Calculated properties

compound  space group  case  theory  remark  result  expt.
Ta2Nb2CN3  C2/m, no. 12  -  MACE-MPA-0 (machine-learned potential)  -  mean atomic volume 10.9 Å³/atom  -
ordered Hf0.5Zr0.5Mo2N3  P3m1, no. 156  -  WC  -  electronic density of states near the Fermi level (within about 0.4 eV) 0.390 states/eV per atom  -
IrCo2NiAl4  Pmmm  -1.5% biaxial strain in the (001) plane  MACE-MPA-0 (machine-learned potential)  -  strain energy 4.478 meV/atom; avg. in-plane stress (+ = tension) -3.821 GPa  -
AgAlPCl  R3m  -  r²SCAN+D3(BJ)  -  me* 0.23 m0  -
Pb2HfZrO6  P4/mmm  -  GGA-PBE  doubtful  me* 0.28 m0  -
KF  Fm-3m  at 12 GPa  B3LYP  -  computed VBM–CBM gap 9.76 eV  KF (rock-salt, Fm-3m) at ambient pressure: band gap = 11.0 eV (approximate)
NaLiHg  P-6m2, no. 187  -  SevenNet-0 (machine-learned potential)  -  mean atomic volume 24.6 Å³/atom  -
wurtzite MgO  P63mc, no. 186  -  GGA-PBEsol  -  lowest zone-centre optic mode frequency (negative when imaginary) 192.1 cm^-1  -
Ta2CS  R-3m  -2.4% biaxial strain in the (10-10) plane  r²SCAN  -  electronic density of states near the Fermi level (within about 0.2 eV) 0.376 states/eV per atom; mean carrier speed at the Fermi energy 5.492 10⁵ m/s; strain energy 21.07 meV/atom; avg. in-plane stress (+ = tension) -10.35 GPa  -
ZrTi3Si4  Pmmm  -  PET-MAD-S 1.6 (machine-learned potential)  -  heat of formation -0.51 eV per atom  -
Ta2O5  C2/m, no. 12  relaxed from C2  GGA-PBEsol  -  computed lowest direct band-gap energy E_dir 3.298 eV  Ta2O5 (Amm2): band gap = 4.0 eV (powder, diffuse reflectance)
TaRePb2Si2  C2/m, no. 12  -  SevenNet-l3i5 (machine-learned potential)  -  compression modulus 129 GPa  -
hexagonal Gd2O3  P-3m1  +2% biaxial strain in the (0001) plane, other dimensions held  r²SCAN  -  magnetization M 2.80 μ_B/atom  -
NbRuCoAl  P4mm, no. 99  uniaxial [001] strain of +2%, laterally clamped  GGA-PBEsol  -  mean nearest-neighbour (NN) spacing 2.600 angstrom; d_min(Ru–first shell) 2.627 angstrom; longest Ru–neighbour distance in the first coordination sphere 3.060 angstrom  -
ScTe  P63/mmc  +1% uniaxial strain along [0001]  r²SCAN  -  strain energy 0.422 meV/atom; σ (uniaxial, tension positive) 0.575 GPa  -
ScNbSi2  Pmn21, no. 31  ε_biax = +1.2% in the (010) plane  GGA-PBEsol  -  lowest zone-centre optic mode frequency (negative when imaginary) 150.3 cm^-1  -
fluorite CeO2  -  -  GGA-PBEsol  -  compression modulus 193 GPa  bulk modulus = 220 GPa (powder, high-pressure synchrotron X-ray diffraction)
NiWO4  P2/c, no. 13  under uniaxial strain of -1.2% in the [001] direction  GGA-PBEsol  -  magnetization M 0.33 μ_B/atom  -
DyMn2Ge  Pnma, no. 62  -  GGA-PBE  -  unit cell dimension a 7.387 angstrom; cell length b 6.938 angstrom; unit-cell parameter c 5.490 angstrom  -
ordered Ge1.5Si1.5N4  C2, no. 5  under uniaxial strain of -1% in the [100] direction  GGA-PBE  doubtful  direction-averaged hole mass mh (harmonic mean) 1.401 m0  -
Ge3C  Cm, no. 8  -  GFN1-xTB (tight binding)  -  compression modulus 93 GPa  -
ordered BaZr0.5Ti0.5O3  P4/mmm, no. 123  initial structure: P4/mmm  GGA-PBE  -  heat of formation -3.16 eV per atom  -
BaAg2Se2  I4/mmm, no. 139  ε_biax = +1% in the (001) plane  SevenNet-0 (machine-learned potential)  -  mean atomic volume 25.7 Å³/atom  -
SiO2  P6222, no. 180  under uniaxial strain of -3.6% in the [1-100] direction  GGA-PBEsol  -  unit cell dimension a 4.956 angstrom; unit-cell parameter c 5.668 angstrom; D_calc 2.433 g/cm^3; mean nearest-neighbour (NN) spacing 1.613 angstrom; d_min(O–first shell) 1.611 angstrom; longest O–neighbour distance in the first coordination sphere 1.617 angstrom  unstrained SiO2 (β-quartz, P6222): a = 4.999, c = 5.459 Å, density = 2.53 g/cm³ (high-temperature phase)